crystal  symmetry  system  functional  remark  result  observed
RuAl2  I4/mmm  +1% uniaxial strain along [001]  WC  -  energy relative to the unstrained cell 0.881 meV/atom; uniaxial stress, positive in tension 2.084 GPa  -
monoclinic Rh5CrV2  Cm  -  PET-OMat-S (machine-learned potential)  -  shear modulus (Hill average) 101.7 GPa; Young's modulus (Hill average) 261.6 GPa; highest zone-centre vibration of the computed cell 266.2 cm⁻¹; energy relative to the Amm2 order with 100% unlike pairs 31.23 meV/atom; Poisson's ratio (Hill average) 0.286; longitudinal speed of sound in a polycrystal 5.764 km/s  -
monoclinic Rh3Ag2Co2  Cm  -  DFT-PBEsol  -  density 11.17 g/cm³; mean distance to the nearest neighbour 2.524 Å; lattice constant a 9.190 Å; lattice constant b 2.688 Å; lattice constant c 7.734 Å; β of the conventional cell 91.97 °  -
trigonal In2MgS3  P-3m1  -  DFT-PBEsol  -  density of states within about 0.2 eV of the Fermi level 0.373 states/eV per atom; shear modulus (Hill average) 28.12 GPa; Young's modulus (Hill average) 74.21 GPa; elastic constant C11 104.3 GPa; elastic constant C12 43.76 GPa; elastic constant C13 53.63 GPa  -
monoclinic C26H20N2O4S4  C2/c  -  rVV10  -  volume 10.7 Å³ per atom  volume = 11.32 Å³/atom (293 K, diffraction)
tetragonal AlAuTe2  I-42d  -  DFT-PBEsol  doubtful: the gap is so narrow that the bands may be inverted  hole mass (harmonic mean over directions) 0.073 m_e  -
orthorhombic aluminium niobate  P21212  -  DFT-PBEsol  -  bulk modulus 212 GPa  -
tetragonal WHf4N4  I4/m  -  DFT-PBEsol  -  volume 12.0 Å³ per atom  -
rhombohedral InTiSc2O6  R3  -  DFT (LDA)  -  net moment 0.10 μB per atom  -
C14 Laves phase Cr2Ti  -  biaxial ε∥ = -1.5%, (10-10) plane  CHGNet 0.3.0 (machine-learned potential)  -  energy relative to the unstrained cell 3.478 meV/atom; mean in-plane stress, positive in tension -2.728 GPa  -
Zr2WAl2  P4/mbm  -  LDA+SOC  -  energy of formation -0.22 eV per atom  -
monoclinic MnSn2Te4  C2/m  magnetic configuration: parallel  hybrid DFT (HSE06)  -  theoretical band gap 0.00 eV  -